DFT results

| crystal | symmetry | method | V/N [Å³ per atom] | measured |
|---|---|---|---|---|
| CsPbTlCl6 | P312 | r2SCAN | 38 | - |
| KNa2Au3P2 | R-3m | PBEsol | 23 | - |
| Li3TeF | Pm-3m | r2SCAN | 15 | - |
| NaAcPb2Se3S | Imm2 | HSE06 | 29 | - |
| Zr3Se2 | Fmmm | PBEsol | 21 | - |
| ordered Cd0.5Zn0.5S | Cm | r2SCAN | 22 | - |
| SrNiS2O | Cmcm | PBEsol | 17 | - |
| LaCu2InGe | P4/nmm | PET-OMAD-S (machine-learned potential) | 19 | - |
| Rh4Co | C2/m | PBEsol | 13 | - |
| Cs2TcBr6 | Fm-3m | MACE-MPA-0 (machine-learned potential) | 38 | - |
| Ga2AlAs2Sb | Imm2 | SevenNet-0+D3(BJ) (machine-learned potential) | 25 | - |
| Au3O4 | P21/c | r2SCAN+rVV10 | 14 | - |
| CaZnOS | P6_3mc | SevenNet-l3i5 (machine-learned potential) | 18 | - |
| Pt4Cu3Al3 | P3m1 | PBEsol | 15 | - |
| Pt2GeBi | Pbcm | PET-MAD-S 1.6 (machine-learned potential) | 20 | - |
| B11 TiAu | - | PET-OMat-S (machine-learned potential) | 17 | TiAu (Pm-3m): volume 17.23 Å³/atom (diffraction) |
| Mo2PtPd6 | C2/m | PBEsol | 15 | - |
| Nb2Se8ICl | P1 | rev-vdW-DF2 | 25 | - |
| MgTi4N5 | Immm | PET-MAD-S 1.6 (machine-learned potential) | 10 | - |
| ScAlSe2Te | Imm2 | MACE-MPA-0 (machine-learned potential) | 26 | - |
| Al2C | P63/mmc | vdW-DF-C09 | 13 | - |
| CrGaSe3 | P2_1/m | rVV10 | 24 | CrGaSe3 (Pnma): volume 23.41 Å³/atom (diffraction) |
| pyrochlore Sc2Si2O7 | Fd-3m | r2SCAN | 9 | Sc2Si2O7 (C2/m): volume 11.47 Å³/atom (diffraction) |
| Zn3CdGe4N8 | P1 | PBEsol | 12 | - |
| Ti2Co2Pd | P4/mbm | r2SCAN+rVV10 | 13 | - |
| NbV2W9 | Immm | PBEsol | 15 | - |
| TiRhSi | Pnma | r2SCAN+SOC | 14 | - |
| Hf2TiRu6Fe3C3 | C2/m | r2SCAN | 12 | - |
| NaO | Cmce | PBEsol | 13 | NaO (P-62m): volume 12.48 Å³/atom (diffraction) |
| HfAlC2 | P4/mmm | r2SCAN+SOC | 11 | - |
| MoRu3Ge4 | R3 | MACE-MPA-0 (machine-learned potential) | 15 | - |
| Nb4Mn4Ni4Al3Ga | P-43m | PBEsol | 13 | - |